chalcopyrite CuAlSe2 in I-42d
functional: revPBE
mean atomic volume: 23 Å3/atom
experimental value: volume 21.54 Å³/atom (diffraction)

monoclinic EuKGeS4 in No. 4
functional: revPBE+D3
theoretical band gap: 0.0 eV
experimental value: band gap 1.71 eV

orthorhombic ZnBaOS in No. 63
functional: r2SCAN+D4
mean atomic volume: 19 Å3/atom
experimental value: volume 19.47 Å³/atom (240 K, diffraction)

spinel Cr2FeO4
functional: r2SCAN+D4
length of lattice vector a: 8.326 Å
experimental value: a = 8.379 Å (chromite)

trigonal Cd2SrSb2 in No. 164
functional: HSE06 hybrid DFT
length of lattice vector a: 4.745 Å
cell parameter along the c axis: 7.857 Å
experimental value: a = 4.709, c = 7.822 Å (diffraction)

tetragonal La3Si2 in No. 127
functional: rVV10
ΔHf: -0.6 eV atom⁻¹

ceria (CeO2) in No. 225
functional: SCAN
zone-center TO phonon frequency: 257 1/cm
experimental value: zone-centre TO phonon 283 cm⁻¹ (fluorite, ceramic, F1u mode, IR reflectivity fit)

Cu6Sn5 in C2/c
functional: revPBE
ΔHf: 0.0 eV atom⁻¹
experimental value: formation enthalpy -77.4 kJ/mol (η', 298 K)

monoclinic B4C in No. 8
functional: MS2
shear modulus (isotropic average): 215 GPa
isotropic Young's modulus: 502 GPa
Poisson's ratio (polycrystalline average): 0.168
experimental value: B4C (R-3m): shear modulus 182 GPa (300 K), Poisson's ratio 0.21 (298 K, approximate value); B4C (rhombohedral, R-3m): Young's modulus 450 GPa (293 K)

Bi12GeO20 in I23
functional: revTPSS
ΔHf: -1.3 eV atom⁻¹

wolframite-type TaInO4
functional: r2SCANh
second-order elastic constant C33: 325 GPa
second-order elastic constant C44: 82.3 GPa
second-order elastic constant C66: 78.3 GPa

rock-salt SrSe in No. 225
functional: PBE0
ΔHf: -2.3 eV atom⁻¹
experimental value: formation enthalpy -385.8 kJ/mol, or -1.999 eV/atom (298 K)

monoclinic EuKSiS4 in No. 4
functional: B3LYP
Eu spin moment: 6.24 μ_B

orthorhombic Os2Si3 in No. 60
functional: MACE-MPA-0 (a learned potential that was trained on PBE), at its own relaxed structure and not DFT's
mean atomic volume: 14 Å3/atom
experimental value: volume 13.74 Å³/atom (diffraction)

rock-salt VN in No. 225
functional: optB86b-vdW
mean atomic volume: 9 Å3/atom
experimental value: volume 8.82 Å³/atom (293 K, diffraction)

rhombohedral InNaSe2 in No. 166
functional: r2SCAN meta-GGA
theoretical band gap: 1.5 eV

rock-salt NbC
functional: AM05
magnetic moment: 0.0 μB/atom

wittichenite (Cu3BiS3)
functional: r2SCAN meta-GGA
ΔHf: -0.3 eV atom⁻¹
experimental value: formation enthalpy -209.9 kJ/mol (298 K, EMF)

spodumene (AlLiSi2O6)
functional: r2SCANh
mean atomic volume: 10 Å3/atom
experimental value: volume 9.73 Å³/atom (293 K, diffraction)

AlB2-type CrB2
functional: vdW-DF-cx
bulk elastic modulus: 265 GPa
experimental value: bulk modulus 240.2 GPa (single crystal, 300 K, rectangular parallelepiped resonance)

Sr3Ga3TaSi2O14 in P321
functional: HSE06+D3
ΔHf: -2.9 eV atom⁻¹

tetragonal ThOTe in No. 129
functional: GGA-PBEsol
ΔHf: -2.7 eV atom⁻¹

C15 Bi2Cs
functional: r2SCAN meta-GGA
length of lattice vector a: 9.754 Å
experimental value: a = 9.746 Å (C15)

rhombohedral Fe2YbO4 in No. 166
functional: r2SCAN+rVV10
ΔHf: -2.3 eV atom⁻¹